Calculated properties

vdW-DF3-opt2 run on magnesium gallium selenide (MgGa2Se4) [R-3m], same cell size and shape as MgAl2Se4 (remark: without LO-TO splitting) finished: maximum zone-center phonon frequency (no LO-TO splitting) = 312 cm⁻¹
DFT-PBEsol run on MgScPtZn [F-43m] (remark: without LO-TO splitting) finished: maximum zone-center phonon frequency (no LO-TO splitting) = 274 cm⁻¹
MACE-MPA-0 (machine-learned potential) run on Sr2PtPd3 [R-3m] (remark: without LO-TO splitting) finished: maximum zone-center phonon frequency (no LO-TO splitting) = 190 cm⁻¹
DFT-r2SCAN run on Ca3Sc2Os [P4/mmm] (remark: without LO-TO splitting) finished: maximum zone-center phonon frequency (no LO-TO splitting) = 301 cm⁻¹
DFT-PBEsol run on La2AgIn3 [P3m1] (remark: without LO-TO splitting) finished: maximum zone-center phonon frequency (no LO-TO splitting) = 157 cm⁻¹
SevenNet-l3i5 (machine-learned potential) run on GdNbO4 [I41/amd] (remark: without LO-TO splitting) finished: maximum zone-center phonon frequency (no LO-TO splitting) = 865 cm⁻¹
DFT-PBEsol run on YAsTe [P4/nmm], at 1.5 GPa (remark: without LO-TO splitting) finished: maximum zone-center phonon frequency (no LO-TO splitting) = 201 cm⁻¹
DFT-PBEsol run on LaYCo [Immm], P = 4 GPa (remark: without LO-TO splitting) finished: maximum zone-center phonon frequency (no LO-TO splitting) = 202 cm⁻¹
MACE-MPA-0 (machine-learned potential) run on PdNiCuGa [I-4m2] (remark: without LO-TO splitting) finished: maximum zone-center phonon frequency (no LO-TO splitting) = 215 cm⁻¹
DFT-PBEsol run on BaSbO3 [R-3], (11-20) plane strained biaxially by -2.25%, remaining dimensions unchanged (remark: without LO-TO splitting) finished: maximum zone-center phonon frequency (no LO-TO splitting) = 599 cm⁻¹ [observed: unstrained BaSbO3 (breathing-distorted cubic perovskite, Fm-3m): highest zone-centre phonon 672 cm⁻¹ (powder, Raman scattering)]
DFT-HSE06 run on CsCl-type NiMn, +1.6% strain along [110], no Poisson relaxation (remark: without LO-TO splitting) finished: maximum zone-center phonon frequency (no LO-TO splitting) = 256 cm⁻¹
PET-OMat-S (machine-learned potential) run on Sc2AlSiGe [Imm2] (remark: without LO-TO splitting) finished: maximum zone-center phonon frequency (no LO-TO splitting) = 362 cm⁻¹
DFT-HSE06 run on GdCuO2 [P63/mmc], (0001) in-plane biaxial strain of -3% (remark: without LO-TO splitting) finished: maximum zone-center phonon frequency (no LO-TO splitting) = 728 cm⁻¹
MACE-MPA-0 (machine-learned potential) run on Pd7Cd [Fm-3m], +2.4% strain along [110], no Poisson relaxation (remark: without LO-TO splitting) finished: maximum zone-center phonon frequency (no LO-TO splitting) = 195 cm⁻¹
r2SCAN+rVV10 run on MoTiSe4 [P-6m2] (remark: doubtful; without LO-TO splitting) finished: maximum zone-center phonon frequency (no LO-TO splitting) = 339 cm⁻¹
rVV10 run on GeSnC3 [R-3m] (remark: without LO-TO splitting) finished: maximum zone-center phonon frequency (no LO-TO splitting) = 1058 cm⁻¹